DFT results

wurtzite ZnO (P6_3mc), (10-10) facet
functional: r2SCAN
surface energy σ: 1.11 J/m2

huanzalaite (MgWO4), gap: HSE06, wavelength: 1000, thickness: 500
functional: an independent-particle absorption spectrum (r2SCAN, shifted to HSE06's gap)
calculated optical absorption edge minus bandgap: 0.09 eV
index of refraction n for 1000 nm light: 2.10
Δn(1000 nm): 0.102
observed: refractive index 1.988 (at 633 nm, least principal value, prism coupler)

GeSiS4 (I-4)
functional: HSE06
calculated band gap E_g: 3.57 eV

YMn6Sn6 (P6/mmm)
functional: r2SCAN+DMFT at 600 K with a fixed double counting, paramagnetic, with an assumed rate for phonons
ρ(T = 600 K) calculated within DMFT: 221 μΩ·cm